First-principles data

formula, space group, system, method, remark, result, lab value
rhombohedral GeTl2Se2O8, "R-3m, #166", -, DFT-r2SCAN, -, lowest optical phonon at the zone centre (negative if imaginary) -89.92 cm⁻¹; mean electronic relative permittivity 4.130; long-wavelength refractive index (mean over directions) 2.032; birefringence (extraordinary less ordinary index) -0.028, -
orthorhombic ordered Hg0.5Zn0.5S, "Pna2_1, #33", "biaxial ε∥ = +2%, (001) plane", DFT (LDA), -, calculated band gap 0.5 eV, -
rhombohedral ordered Cd0.6Zn0.4S0.8Se0.2, "R3m, #160", [11-20] axis strained uniaxially by -1.5%, AM05, -, "energy relative to the unstrained cell 1.127 meV/atom; uniaxial stress, positive in tension -0.914 GPa", -
monoclinic Mg2Ta2O7, "C2/m, #12", -, DFT-r2SCAN, -, energy of formation -3.0 eV per atom, -
Ca2Ag, I4/mmm, -, PET-OMAD-S (machine-learned potential), without LO-TO splitting, top optical phonon 172 cm⁻¹, -
SrHfPd2, P4/mmm, -, SevenNet-l3i5 (machine-learned potential), -, shear modulus (Hill average) 18.99 GPa; Young's modulus (Hill average) 52.68 GPa; elastic constant C11 110.8 GPa; elastic constant C12 72.26 GPa; elastic constant C13 54.19 GPa; elastic constant C33 117.7 GPa, -
hexagonal AlInO3, "P6_3/mmc, #194", -, DFT-HSE06, -, lowest optical phonon at the zone centre (negative if imaginary) -158.8 cm⁻¹, -
rhombohedral ordered In0.2Al0.8P0.8Sb0.2, "R3m, #160", [11-20] axis strained uniaxially by -3%, DFT-PBEsol, without LO-TO splitting, top optical phonon 445 cm⁻¹, -
tetragonal Li4OI2, "I4/mmm, #139", -, DFT-PBEsol, doubtful, hole mass (harmonic mean over directions) 1.070 m_e, -
trigonal LiMn3S4F2, "P-3m1, #164", -, r²SCAN+rVV10, -, lattice constant a 3.395 Å; lattice constant c 15.84 Å; density 3.549 g/cm³; mean distance to the nearest neighbour 2.319 Å; shortest distance from S to its first shell of neighbours 2.347 Å; longest distance from S to its first shell of neighbours 2.577 Å, -
tetragonal BaLa2ZnSe5, "I4/mcm, #140", -, DFT-HSE06, -, calculated smallest direct gap 1.658 eV, -
alpha-nitrogen (N), -, -, DD-RSH-CAM, -, calculated smallest direct gap 15.46 eV, "N2 (Pa-3): optical gap = 8.5 eV (film, 6 K, VUV absorption)"
GaAlB2P4, Amm2, -, DFT-HSE06, without LO-TO splitting, top optical phonon 696 cm⁻¹, -
tetragonal BaYF5, "P4/mmm, #123", -, B1WC, -, calculated smallest direct gap 8.407 eV, -
delafossite CuAlO2, "R-3m, #166", "biaxial ε∥ = -1%, (11-20) plane", DFT-HSE06, -, calculated band gap 3.6 eV, -
M'-LuTaO4, -, -, HSE06+BSE, doubtful, binding energy of the lowest direct exciton 1.082 eV; energy of the lowest bright exciton 5.303 eV; refractive index at 589 nm with excitons 2.189, -
Be2PN3, Cmc21, "+1.5% uniaxial strain along [001], other dimensions held", DFT-r2SCAN, -, mean distance to the nearest neighbour 1.663 Å; shortest distance from N to its first shell of neighbours 1.610 Å; longest distance from N to its first shell of neighbours 1.844 Å, -
monoclinic Sr2Sc3InO8, "Cm, #8", -, r²SCANh, -, calculated band gap 4.5 eV, -
tetragonal Hf4CoAg, "P4/mmm, #123", -, DFT (LDA), -, volume 18 Å³ per atom, -
ZrNbSe4, P2/m, -, HSE06+D3(BJ), -, energy of formation -1.2 eV per atom, -
tetragonal YLuNi2Sb2, "P-4m2, #115", superlattice with 2/2 periodicity, DFT-r2SCAN, -, mean lattice thermal conductivity at 300 K 6.089 W/(m K); lattice thermal conductivity across the c axis at 300 K 6.654 W/(m K); lattice thermal conductivity along the c axis at 300 K 4.958 W/(m K); mean lattice thermal conductivity at 300 K with a single isotope of each element 6.185 W/(m K), -
tetragonal Li2ScGaTe4, "I-4, #82", -, DFT-r2SCAN, without LO-TO splitting, top optical phonon 298 cm⁻¹, -
triclinic MnAsSe4, "P-1, #2", -, DFT-r2SCAN, -, net moment 0.4 μB per atom, -
cubic HfOsIrAl, "F-43m, #216", -, WC, -, volume 15 Å³ per atom, -
monoclinic LaGa2Cu3O6, "C2/m, #12", -, DFT-r2SCAN, doubtful: the cell and its end members may not have kept one structure, energy of mixing from LaCuO2 and GaCuO2 in the R-3m structure 96.94 meV/atom, -
orthorhombic W3VSe4Te4, "Pmm2, #25", -, HSEsol, -, density of states within about 0.4 eV of the Fermi level 0.179 states/eV per atom, -
monoclinic BaBi2S2O4, "C2, #5", -, DFT-r2SCAN, -, hole mass (harmonic mean over directions) 2.016 m_e; energy of mixing from BaBi2O6 and BaBi2S6 in the P-31m structure -4.609 meV/atom, -
monoclinic CsRb2NbSe3Te, "Cm, #8", -, DFT-HSE06, doubtful: the cell and its end members may not have kept one structure, energy of mixing from Rb3NbSe3Te and Cs3NbSe3Te in the R3m structure -3.997 meV/atom, -
orthorhombic Ca3YLu2Co6, "Cmmm, #65", -, DFT-r2SCAN, -, lowest optical phonon at the zone centre (negative if imaginary) 80.04 cm⁻¹, -
rhombohedral SrPbF6, "R-3, #148", lattice parameters set to SrSnF6 values, SG4, -, calculated smallest direct gap 3.862 eV, -
monoclinic IrSnTe, "P2_1/c, #14", "biaxial ε∥ = -4.5%, (001) plane", DFT-HSE06, -, calculated band gap 0.4 eV, -
MgLi4P2, P42/mnm, -, DFT-HSE06, -, mean electron mass 0.36 electron masses, -